Simulation summary

B2Mg2Pt5V (space group P4/mbm) was studied in DFT (PBE), where its volume equals 14.0 Å³/atom.
In experiments on InN (P63mc), the volume is 15.39 Å³/atom (diffraction). Within vdW-DF3-opt1, wurtzite InN (space group P63mc) is found to have a volume of 15.6 Å³/atom.
Ti3VNi4 (space group P4/mmm) was studied in MACE-MPA-0 (machine-learned potential), where its volume equals 13.3 Å³/atom.
Within optB88-vdW, Mg3Pb2S6Sn (space group P3m1) is found to have a volume of 22.4 Å³/atom.
K2AgYb3S6 (space group C2/m) was studied in HSE12, where its volume equals 24.3 Å³/atom.
Within DFT (PBEsol), CoGeMnRh (space group F-43m) ([111] axis strained uniaxially by +1%) is found to have a volume of 12.6 Å³/atom.
GePd2 (space group P4/nmm) ((001) biaxial strain, ε = -1.2%) was studied in DFT (PBEsol), where its volume equals 14.9 Å³/atom.
Within optB88-vdW, F5K (space group I41/amd) is found to have a volume of 14.8 Å³/atom.
Within optB88-vdW, COS (space group R3m) is found to have a volume of 20.3 Å³/atom.
Nb2PtSe6 (space group C2/m) (at p = 1 GPa) was studied in rev-vdW-DF2, where its volume equals 21.4 Å³/atom.
NiRu5W2 (space group Amm2) was studied in HSE12, where its volume equals 13.4 Å³/atom.
Within WC, Ba2O6SnTi (space group Fm-3m) is found to have a volume of 13.5 Å³/atom.
Within DFT (r2SCAN), Co7Cu (space group Imm2) is found to have a volume of 10.8 Å³/atom.
O8Si3Ti (space group P2/m) was studied in optB88-vdW, where its volume equals 8.7 Å³/atom.
Within WC, HgGeH6 (space group Fm-3m) is found to have a volume of 12.1 Å³/atom.
Within MEAM (force field), Cr8Co (space group I4/mmm) (+3% biaxial strain in the (001) plane) is found to have a volume of 12.2 Å³/atom.